DFT results

| formula | space group | case | theory | remark | result | experimental value |
|---|---|---|---|---|---|---|
| rhombohedral lanthanum cobalt oxide | - | - | PBEsol | - | average DOS within approximately ±0.4 eV of the Fermi level 0.685 states/eV per atom; maximum zone-centre vibrational frequency of the computational cell 625.7 cm-1 | - |
| La₂SnPbO₂ | P4mm | - | PBEsol | - | maximum zone-centre vibrational frequency of the computational cell 504.7 cm-1; LaSnO–LaPbO mixing energy (P4/nmm endmembers as reference) 2.703 meV atom⁻¹ | - |
| TiNi₂Pt₂ | C2/m | - | HSE06 | - | average DOS within approximately ±0.4 eV of the Fermi level 0.746 states/eV per atom; G_Hill 70.21 GPa; Young's modulus E in the Hill approximation 191.1 GPa; maximum zone-centre vibrational frequency of the computational cell 224.9 cm-1; TiNi₄–TiPt₄ mixing energy (I4/m endmembers as reference) -73.08 meV atom⁻¹; VRH Poisson's ratio 0.361 | - |
| MgHfPtZn | F-43m | - | LAK | - | calculated band-gap energy 0.00 eV | - |
| BaCa₃Sn₈ | R32 | - | r2SCAN | - | average DOS within approximately ±0.4 eV of the Fermi level 0.229 states/eV per atom | - |
| SrCuAgSiSSe₃ | P1 | - | PBEsol | - | vt (polycrystal) 1.842 km/s; Debye temperature from elastic constants 218.0 K | - |
| cesium hexafluoroaurate | R-3m | - | PBEsol | - | calculated band-gap energy 2.40 eV | - |
| Pb₄SeS₂Te | C2/m | - | HSEsol | - | vt (polycrystal) 1.964 km/s; Debye temperature from elastic constants 213.9 K | - |
| zinc-blende ZnS | F-43m | +2% [001] uniaxial strain, lateral dimensions fixed | HSE06 | - | calculated direct band gap 3.265 eV | unstrained ZnS (sphalerite, F-43m): band gap = 3.6 eV (at Γ) |
| BaPtGe₃ | I4mm | - | LDA | - | average DOS within approximately ±0.2 eV of the Fermi level 0.320 states/eV per atom | - |
| Ti₂Nb₂CN₃ | P4mm | - | PET-OMAD-S (machine-learned potential) | - | C44 128.5 GPa; VRH Poisson's ratio 0.259; longitudinal sound velocity vl (polycrystalline) 8.453 km/s; vt (polycrystal) 4.821 km/s; Debye temperature from elastic constants 737.7 K | - |
| SrMg₂Bi₂ | P-3m1 | - | PET-OMAD-S (machine-learned potential) | - | average volume per atom 31.3 A^3/atom | - |
| TiZn3Ga3 | R-3m | - | WC | doubtful: it includes the strain energy of another functional's geometry | heat of formation -0.22 eV/atom | - |
| Y₇ScO₄ | C2 | - | r2SCAN | - | average volume per atom 19.6 A^3/atom | - |
| CuBiW₂O₈ | P1 | +0.5% isotropic strain within the (001) plane | PET-MAD-S 1.6 (machine-learned potential) | - | average volume per atom 13.4 A^3/atom | unstrained CuBiW2O8 (P1): volume = 13.12 Å³/atom (diffraction) |
| ZnBiI | Cmcm | - | rVV10 | - | average volume per atom 36.9 A^3/atom | - |